Calculated properties

Ga7N3Sb4 in R3; r²SCAN; calculated E_gap: 0.18 eV
β-ZrSi; r²SCAN; near-Fermi-level density of states (DOS, window half-width ≈ 0.2 eV): 0.256 states/eV per atom; ⟨v_F⟩: 5.066 10⁵ m/s
Ni2AgIn in P-6m2, Mg substituting for In (9-fold site), 1 in 9; PBEsol; near-Fermi-level density of states (DOS, window half-width ≈ 0.4 eV): 0.963 states/eV per atom
Bi2MgBa2 in C2/c; r²SCAN; unit cell dimension a: 10.43 Å; b: 14.61 Å; lattice parameter c: 7.192 Å
CaRu6P4 in P-6m2, neutral P vacancy (6-fold site), 33-atom cell, from the pure elements; PBEsol; formation enthalpy: 4.87 eV
YIr2O6, (11-20) film, about 10 Å thick (on the ordered crystal's own axes); r²SCAN (remark: not the ground state); largest single-site spin moment (m_max): 0.427 μB
AgAlTe2 in Pmn21; LDA; near-Fermi-level density of states (DOS, window half-width ≈ 0.4 eV): 0.067 states/eV per atom
PuTe(110) slab in Fm-3m, thickness t = 10.9 Å; PBEsol+SOC; magnetization M: 2.69 μ_B/atom
Ca2CoC2N2 in C2/c, Cu substituting for Co, 1 in 4; PBEsol (remark: doubtful: it relaxed to a cell whose proportions differ from the given one's by over 8%); substitution energy E_sub: 1.78 eV
zircon-type ScVO4 in I41/amd; PET-MAD-S 1.6 (machine-learned potential); compression modulus: 154 GPa [lab value: bulk modulus 178 GPa (zircon, 300 K, high-pressure powder XRD)]
In2RhBa(001) slab in Cmcm, thickness t = 12.0 Å; rMS-RPBEl; calculated E_gap: 0.00 eV
Rh4MgSe8(001) slab in F-43m, thickness t = 10.4 Å; r²SCAN; near-Fermi-level density of states (DOS, window half-width ≈ 0.2 eV): 0.591 states/eV per atom
Hf3S2Te4 in P3m1, point defect As_Te (site 1 of 4), 1 in every 16 substituted; r2SCAN+D3(BJ); substitution energy E_sub: 0.76 eV
GaHgSbTe(11-20) slab in R3m, thickness t = 11.1 Å; MS0; electron affinity χ: 4.18 eV
C3N2H4I in C2/m, free-standing 2D crystal, 1 ML; HSE06+D3; ionization energy: 6.18 eV
Ir4Ti4Zr5(101) slab in I4/m, thickness t = 7.9 Å; HSE06; near-Fermi-level density of states (DOS, window half-width ≈ 0.2 eV): 0.598 states/eV per atom
Au2V in Cmcm; vdW-DF2; near-Fermi-level density of states (DOS, window half-width ≈ 0.4 eV): 0.962 states/eV per atom; spin polarization near E_F: 63.83 %; largest single-site spin moment (m_max): 1.890 μB
AlBiTe3(010) slab in P2_1/m, thickness t = 12.4 Å; HSE06; ionization energy: 5.48 eV
Al7In6(10-11) slab in R-3m, thickness t = 4.8 Å; PBEsol; mean NN distance: 2.890 Å; z_max − z_min of the slab's atomic positions: 4.318 Å; minimum interatomic distance: 2.731 Å
BaB2GeO6 in R-3, point defect S_O, 1 in every 24 substituted; HSE06; substitution energy E_sub: 4.00 eV
SnGe3 in I-42d; HSE06 (remark: doubtful); calculated minimum direct band gap: 0.225 eV
Ga9Pt2Ca3 in C2/m, neutral point defect V_Ca (12-fold site), 28-atom supercell; HSE06; near-Fermi-level density of states (DOS, window half-width ≈ 0.4 eV): 0.258 states/eV per atom
CrAlLa6O2 in Fm-3m; LAK; near-Fermi-level density of states (DOS, window half-width ≈ 0.4 eV): 0.792 states/eV per atom; spin polarization near E_F: -3.15 %; largest single-site spin moment (m_max): 4.048 μB
Ga5MgO8 in F-43m; r²SCAN; heat of formation: -2.11 eV/atom